GeO$_6$Sr$_2$Ti (Fm$\bar{3}$m, No. 225) by HISS → computed band-gap energy 5.29 eV
Al$_3$Bi$_3$In$_4$P$_4$ (R3m, No. 160), using the In$_4$Al$_3$P$_4$Sb$_3$ cell parameters by hybrid DFT (HSE06) → computed band-gap energy 0.00 eV
Fe4Al3 (I4/mmm), +1.5% uniaxial strain along [001] by PET-OMat-S (machine-learned potential) → volume 12.6 Å^3/atom
BrRb (P6$_3$/mmc, No. 194) by AFQMC → cohesive energy 3.076 eV per atom; vs measured: BrRb (Fm-3m): cohesive energy 3.05 eV per atom
Au$_2$Cu$_2$Mo (P$\bar{3}$m1, No. 164) by SevenNet-l3i5 (machine-learned potential) → volume 15.3 Å^3/atom
Al$_2$Ni$_3$Zn (P4/mmm, No. 123) by HISS → C33 238.4 GPa, C44 123.5 GPa, Poisson's ratio (Voigt–Reuss–Hill average) 0.298
PbMg3Zn2Se6 (Cm) by HLE16 → directionally averaged hole effective mass (harmonic mean) 1.720 mₑ
InLiO$_6$Sn$_2$ (R3, No. 146) by DFT-PBEsol (remark: without LO-TO splitting) → highest Γ-point phonon frequency 670 cm^-1
Nb$_2$O$_{12}$Sc$_5$ (C2/m, No. 12) by MACE-MPA-0 (machine-learned potential) → G$_H$ 55.58 GPa, VRH-averaged elastic modulus E 147.6 GPa, Poisson's ratio (Voigt–Reuss–Hill average) 0.328, longitudinal wave velocity of the polycrystalline aggregate 7.025 km s⁻¹, polycrystalline transverse sound velocity 3.556 km s⁻¹, Debye characteristic temperature from elastic data 518.6 K
InPd$_7$ (I4/mmm, No. 139), uniaxial strain ∥ [100]: +3% by DFT-PBEsol → average DOS within approximately ±0.2 eV of the Fermi level 1.263 states/eV per atom, strain-induced change in total energy 3.046 meV/atom, uniaxial normal stress (compression negative) 2.383 GPa
InPS$_4$Zn (Imma, No. 74) by DD-r2SCANH → computed band-gap energy 1.35 eV
Co$_2$Pb$_2$Sr (I4/mmm, No. 139) by r2SCAN-L (remark: doubtful: it includes the strain energy of another functional's geometry) → E$_{form}$ 0.12 eV per atom
Br$_6$INa (R$\bar{3}$, No. 148) by PBEsol+SOC → E$_{form}$ -0.52 eV per atom
Sr2MgZn (P4/mmm) by PBEsol+SOC → average DOS within approximately ±0.2 eV of the Fermi level 0.752 states/eV per atom, average Fermi velocity 4.270 10⁵ m/s, G$_H$ 14.77 GPa, VRH-averaged elastic modulus E 36.74 GPa, C11 39.23 GPa, C12 15.29 GPa
Cu$_5$V$_3$ (Amm2, No. 38) by r2SCAN+D3(BJ) (remark: doubtful) → total magnetic moment per atom 0.42 Bohr magnetons per atom
Sr2MgWO6 (P-1) by DFT-PBEsol → E$_{form}$ -2.84 eV per atom
GaNi$_2$Pd (P4/mmm, No. 123) by DFT (r2SCAN) → mass per unit volume 9.868 g cm⁻³, nearest-neighbor distance averaged over all atoms 2.581 Å, a 3.651 Å, c lattice constant 3.706 Å
AlGaPtRu (F$\bar{4}$3m, No. 216) by MACE-MPA-0 (machine-learned potential) → longitudinal wave velocity of the polycrystalline aggregate 5.109 km s⁻¹, polycrystalline transverse sound velocity 2.280 km s⁻¹, Debye characteristic temperature from elastic data 318.0 K
AuGaLaSr (F$\bar{4}$3m, No. 216) by hybrid DFT (HSE06) → E$_{form}$ -0.59 eV per atom
2H-MoTe2 (P63/mmc), -3% biaxial strain in the (0001) plane, other dimensions held by DD-r2SCANH → computed minimum vertical band gap 1.462 eV; vs measured: unstrained MoTe2 (P63/mmc): smallest direct gap 1.03 eV (room-temperature photoluminescence)
O$_6$Sc$_2$Sr$_3$ (I4/mmm, No. 139) by hybrid DFT (HSE06) → computed band-gap energy 4.05 eV
ordered Ga$_{0.75}$Al$_{0.25}$N (Amm2, No. 38), uniaxial strain ∥ [001]: +1.5% by GFN1-xTB (tight binding) → strain-induced change in total energy 0.891 meV/atom, uniaxial normal stress (compression negative) 1.503 GPa
As$_2$GaIn$_2$N (I$\bar{4}$m2, No. 119) by DFT-PBEsol → C44 43.46 GPa, Poisson's ratio (Voigt–Reuss–Hill average) 0.310, Vickers hardness H$_V$ from an empirical formula 5.133 GPa, longitudinal wave velocity of the polycrystalline aggregate 4.559 km s⁻¹, polycrystalline transverse sound velocity 2.392 km s⁻¹, Debye characteristic temperature from elastic data 286.1 K
Ta$_4$W$_5$ (C2/m, No. 12) by MACE-MPA-0 (machine-learned potential) → G$_H$ 109.3 GPa, VRH-averaged elastic modulus E 293.3 GPa, Poisson's ratio (Voigt–Reuss–Hill average) 0.341, longitudinal wave velocity of the polycrystalline aggregate 5.030 km s⁻¹, polycrystalline transverse sound velocity 2.471 km s⁻¹, Debye characteristic temperature from elastic data 321.8 K
Au$_3$Fe (Pmmn, No. 59) by DFT (r2SCAN) → wavenumber of the lowest-lying optical phonon at the Brillouin zone centre (negative if imaginary) 36.13 cm^-1
HfAuAl (P-62m) by optPBE-vdW → volume 18.5 Å^3/atom
Ga$_2$Ir (Immm, No. 71) by DFT (LDA) → average DOS within approximately ±0.4 eV of the Fermi level 0.403 states/eV per atom
Mg3VO4 (P2/c), -3.6% biaxial strain in the (100) plane, other dimensions held by DFT-PBEsol (remark: doubtful: two programs disagree under PBEsol) → strain-induced change in total energy 32.64 meV/atom
BiScSe$_3$ (P2$_1$/m, No. 11) by PET-OMAD-S+D3(BJ) (machine-learned potential) → volume 25.1 Å^3/atom
PbSi$_5$ (Imm2, No. 44) by PET-OMAD-S (machine-learned potential) → G$_H$ 35.83 GPa, VRH-averaged elastic modulus E 92.23 GPa, Poisson's ratio (Voigt–Reuss–Hill average) 0.287, longitudinal wave velocity of the polycrystalline aggregate 5.308 km s⁻¹, polycrystalline transverse sound velocity 2.901 km s⁻¹, Debye characteristic temperature from elastic data 340.7 K
AgCuIn (I4mm) by LDA (VWN) → computed band-gap energy 0.00 eV
Cu$_3$GeLa$_4$ (Pmm2, No. 25), +2.4% (001) biaxial strain by DFT (r2SCAN) → average DOS within approximately ±0.2 eV of the Fermi level 0.987 states/eV per atom